Simulation summary

A substitutional Sc impurity at the Mo site (site 2 of 3) in ordered W0.25Mo0.75S2 in P1 (substitution level 1/12) was studied in PBE+D3(BJ) (remark: doubtful), where its net spin moment of the cell equals 0.418 μB and its largest spin moment on one atom equals 0.051 μB. YLuO3 in P3m1 was studied in DFT-PBE, where its calculated widest gap near the Fermi level equals 4.002 eV and its calculated gap between filled and empty levels equals 4.002 eV. Bi5SbSe3Te3 in P3m1 was studied in GFN1-xTB (tight binding), where its bulk modulus equals 65 GPa. Within DFT-PBEsol, In in Im-3m is found to have a density of states within about 0.4 eV of the Fermi level of 0.455 states/eV per atom. A neutral C interstitial defect in WP in P-6m2 (36-atom supercell, W-rich conditions) was studied in MACE-MPA-0 (machine-learned potential), where its formation energy equals 3.3 eV. ReWMoO9 in P2/m was studied in revPBE, where its density of states within about 0.4 eV of the Fermi level equals 0.135 states/eV per atom. TiSi3O8 in P3m1 was studied in rigid-ion Morse (force field), where its volume equals 18 Å³ per atom. Within WC, ordered BaSe1.5S0.5 in Pc is found to have a volume of 31 Å³ per atom. Within SevenNet-0 (machine-learned potential), a substitutional Cu impurity at the Pt site in PtO in P42/mmc (substitution level 1/16) is found to have a substitution energy of -1.2 eV. Within TASK, a substitutional As impurity at the C site in 3C-SiC in F-43m (substitution level 1/27) (remark: doubtful) is found to have a net spin moment of the cell of 0.333 μB and a largest spin moment on one atom of 0.005 μB. A neutral Si-on-Ge antisite (site 2 of 2) in GeSi6 in Cm (42-atom supercell, Si-rich conditions) was studied in DFT-r2SCAN, where its formation energy equals 0.0 eV. Mg2ZnO3 in Immm was studied in DFT-PBE, where its lattice constant a equals 3.031 Å, its lattice constant b equals 4.276 Å and its lattice constant c equals 9.076 Å. Within CHGNet 0.3.0 (machine-learned potential), the (11-20) facet of ordered ZnS0.5Se0.5 in R3m (film thickness 5.8 Å) is found to have a surface energy of 0.3 J/m². Within DFT (LDA), a neutral vacant Si site in ZnSiO3 in C2/m (calculated in a cell of 30 atoms) is found to have a net spin moment of the cell of 3.999 μB and a largest spin moment on one atom of 0.601 μB. Within optB86b-vdW, the (11-20) facet of InBP2 in R3m (film thickness 5.4 Å) (remark: doubtful: it includes the strain energy of another functional's geometry) is found to have a surface energy of 0.3 J/m². Within DFT-PBEsol, the (11-20) surface of PbSnSSe in R3m (8.4 Å film) is found to have a surface energy of 0.3 J/m². Within PBE+D3(BJ), GaSb (remark: doubtful) is found to have a shear modulus (Hill average) of 17.99 GPa, a Young's modulus (Hill average) of 47.61 GPa, an elastic constant C11 of 68.63 GPa, an elastic constant C12 of 33.16 GPa, an elastic constant C44 of 18.16 GPa and a transverse speed of sound in a polycrystal of 1.806 km/s. As measured, GaSb (F-43m) has a shear modulus of 34 GPa (polycrystal, 298 K), a Young's modulus of 88 GPa (zincblende, isotropic polycrystal average), a C11 of 88.49 GPa (zincblende, single crystal, 298 K), a C12 of 40.33 GPa (single crystal, 293 K, ultrasonic), a C44 of 43.2 GPa (cubic) and a transverse speed of sound of 2.52 km/s. L12 MnZn3 was studied in PET-OMat-S (machine-learned potential) (remark: not the ground state), where its volume equals 13 Å³ per atom. Measurements on MnZn3 (Pm-3m) find a volume of 14.38 Å³/atom (diffraction). Within DFT-PBE, the (11-20) facet of SnZnSeTe in R3m (film thickness 10.2 Å) (remark: doubtful: it includes the strain energy of another functional's geometry) is found to have a surface energy of 0.0 J/m². Se substituting for P in KTiPBr2 in P-6m2 (1 in 7) was studied in DFT-r2SCAN, where its density of states within about 0.4 eV of the Fermi level equals 0.228 states/eV per atom. The (010) facet of AgCuS in Cmcm (film thickness 10.1 Å) was studied in DFT-HSE06, where its calculated smallest direct gap equals 1.896 eV. Experimentally, bulk AgCuS (room-temperature orthorhombic (beta), Cmc21) has a band gap of 1.25 eV (powder, 300 K, diffuse reflectance). Within HSE06@PBE, the (11-20) facet of ordered In0.5Ga0.5N in P3m1 (film thickness 8.4 Å) is found to have an ionization potential of 6.1 eV. Ti2CN in Cmmm was studied in r2SCAN+rVV10, where its density of states within about 0.4 eV of the Fermi level equals 0.295 states/eV per atom. The (100) facet of ordered Hf0.8Ti0.2C in C2/m (film thickness 18.6 Å) was studied in DFT-PBEsol, where its calculated band gap equals 0.0 eV. Within DFT-PBE, the (010) surface of InAlPAs in Pm (18.4 Å film) is found to have an electron affinity of 4.1 eV. Na2Li2TaNb3O12 in R3 was studied in MACE-MPA-0 (machine-learned potential), where its formation energy equals -2.7 eV per atom. Within PBEsol+D3(BJ), CuPt-ordered InAlP2 in R3m is found to have a volume of 23 Å³ per atom. Within DFT-PBEsol, the (100) facet of InAl2Sb3 in Imm2 (film thickness 8.9 Å) is found to have an ionization potential of 4.8 eV. Within PBE+D3(BJ), a freestanding sheet of TaW3S8 in Cm (thickness 1 layer) is found to have a work function of 5.7 eV. The (110) facet of GaP (film thickness 5.8 Å) was studied in DFT (LDA), where its ionization potential equals 5.5 eV. Experimentally, it has an ionisation energy of 5.98 eV (single crystal, (110) face, 1x1 surface). Within HSE06@PBE, the (010) facet of ordered Mg0.5Zn0.5O in Pmc21 (film thickness 5.6 Å) is found to have an electron affinity of 2.9 eV. Within DFT-r2SCAN, InAl2N3 in Cmc21 is found to have a volume of 12 Å³ per atom.